Computed values

When α-mercury(II) sulfide (biaxial ε_∥ = +3%, (0001) plane) is calculated with rev-vdW-DF2, the average volume per atom is 25.6 A^3/atom. In experiments on unstrained HgS (P3221), the volume is 23.55 Å³/atom (diffraction).

We ran SevenNet-l3i5+D3(BJ) (machine-learned potential) on In6NP4As (space group R3) and found that its average volume per atom is 23.8 A^3/atom.

When ordered Ga0.5Al0.5P0.5Sb0.5 (space group Pmc21) is calculated with PBEsol, the average volume per atom is 24.2 A^3/atom.

We ran r2SCAN on TiNbAu (space group P4/nmm) (+0.8% uniaxial strain along [100]) and found that its average volume per atom is 17.3 A^3/atom.